According to r²SCAN+SOC, monoclinic Sc2MoAl2Ga (C2/m) ([010], [100] shear strain component = +5.4%) has a density of states within about 0.2 eV of the Fermi level of 0.702 states/eV per atom, an energy relative to the unstrained cell of 13.81 meV/atom and a shear stress of 4.590 GPa.
According to vdW-DF3-opt1, cubic ordered Mg0.75Cd0.25O (P-43m) has a lowest optical phonon at the zone centre (negative if imaginary) of 135.9 cm⁻¹.
At the HSE06 hybrid DFT level, monoclinic SnSi4O9 (C2) shows a calculated band gap of 4.54 eV.
According to r²SCAN+D3(BJ)+SOC, ZrPd2Zn3 (P4mm) has a calculated band gap of 0.00 eV.
According to HSE06 hybrid DFT, monoclinic TiTaAl2 (P2/m) has a density of states within about 0.2 eV of the Fermi level of 0.569 states/eV per atom and a mean Fermi velocity of 3.368 10⁵ m/s.
At the r2SCAN meta-GGA level, tetragonal ZrAuGe2 (P4/mmm) shows a density of 10.06 g/cm³, a mean distance to the nearest neighbour of 2.882 Å, a lattice constant a of 4.350 Å, a lattice constant c of 3.782 Å and a mean distance from the Ge site to its 12 nearest neighbours of 2.947 Å.
According to DFT (PBEsol), tetragonal Zn6S3Se2Te (P-4m2) has a lowest optical phonon at the zone centre (negative if imaginary) of 43.77 cm⁻¹.
According to SG4, Ga6AlAsSb6 (Imm2) (+0.5% uniaxial strain along [100]) has a volume of 27.6 Å³ per atom.
At the HSE06 hybrid DFT level, tetragonal Ta6W4CuRh (I4/mmm) shows a calculated band gap of 0.00 eV.
At the PET-OMAD-S (machine-learned potential) level, rhombohedral B2AsSb (R3m) shows a bulk modulus of 113 GPa.
According to DFT (PBEsol), tetragonal LaRu2BGe2 (P4/mmm) has a bulk modulus of 164 GPa.
At the MS0 level, tetragonal Ti4IrAg (P4/mmm) shows a calculated band gap of 0.00 eV.
According to HSE06 hybrid DFT, monoclinic KRbLaYTe4 (P2/m) (-0.8% equibiaxial strain in (001)) has a lowest optical phonon at the zone centre (negative if imaginary) of 47.04 cm⁻¹.
According to DFT-LDA, hexagonal CaNi3Al2 (P6/mmm) has a volume of 14.2 Å³ per atom.
According to r2SCAN meta-GGA, Cd4SSe2Te (R3m) (-2% biaxial strain in the (10-10) plane) has an energy relative to the unstrained cell of 5.150 meV/atom and a mean in-plane stress, positive in tension of -1.403 GPa.
According to PET-OMat-S (machine-learned potential), delafossite CuScO2 (R-3m) has a lowest optical phonon at the zone centre (negative if imaginary) of -197.6 cm⁻¹.
At the HSE06 hybrid DFT level, rhombohedral Be2Cd3STe4 (R3m) shows a volume of 28.2 Å³ per atom.
At the r2SCAN meta-GGA level, ZnSiN2 (P3m1) (at 6 GPa) shows a volume of 10.2 Å³ per atom.
At the HSE06 hybrid DFT level, Ag5Pd (P-62m) shows a calculated band gap of 0.00 eV.
At the HSE06 hybrid DFT level, LiInSSe (I212121) (-1.5% uniaxial strain along [100]) shows a calculated smallest direct gap of 2.873 eV.
According to optB88-vdW, orthorhombic elemental tin (Sn) (Fmmm) has a density of states within about 0.4 eV of the Fermi level of 0.568 states/eV per atom.
According to DFT (PBEsol), rhombohedral Pb4ZnS5 (R-3m) has a volume of 23.5 Å³ per atom.
According to HSE06 hybrid DFT, trigonal ScAl2N3 (P3m1) (at 12 gigapascals) has a calculated smallest direct gap of 4.313 eV.
At the r²SCAN+SOC level, tetragonal PtPdSi4 (P4/mmm) shows a density of states within about 0.2 eV of the Fermi level of 0.280 states/eV per atom.
According to DFT (PBEsol), rhombohedral InB4NP4 (R3m) (in the unit cell of InB4NAs4) has a lowest optical phonon at the zone centre (negative if imaginary) of 84.06 cm⁻¹.
At the DFT (PBEsol) level, hexagonal Ta3TiV2N6 (P-6) shows a density of states within about 0.4 eV of the Fermi level of 0.170 states/eV per atom, a shear modulus (Hill average) of 179.4 GPa, a Young's modulus (Hill average) of 447.6 GPa, an elastic constant C11 of 526.6 GPa, an elastic constant C12 of 220.7 GPa and an elastic constant C13 of 125.0 GPa.
At the SCAN+rVV10 level, MgBi2ZrO6 (R-3) (remark: doubtful) shows a hole mass (harmonic mean over directions) of 1.629 m_e.
At the MACE-MPA-0 (machine-learned potential) level, hexagonal tungsten silicide (P6222) (ε_[1-100] = -0.5%, uniaxial) shows a volume of 13.4 Å³ per atom. Experiment gives unstrained WSi2 (I4/mmm) a volume of 13.48 Å³/atom (diffraction).
According to PET-MAD-S 1.6+D3(BJ) (machine-learned potential), Lu2InGaN4 (Amm2) has a volume of 14.8 Å³ per atom.
At the HSE06 hybrid DFT level, SrCaAu2Ga2 (P-3m1) shows a lowest optical phonon at the zone centre (negative if imaginary) of 50.76 cm⁻¹.
According to DD-RSH-CAM, tetragonal LuScCu2O2Te2 (P4mm) has a calculated smallest direct gap of 2.366 eV.
According to PET-OMat-S (machine-learned potential), monoclinic Y4In3GaSe2 (Pm) (ε_[010] = +0.8%, uniaxial) has a volume of 25.5 Å³ per atom.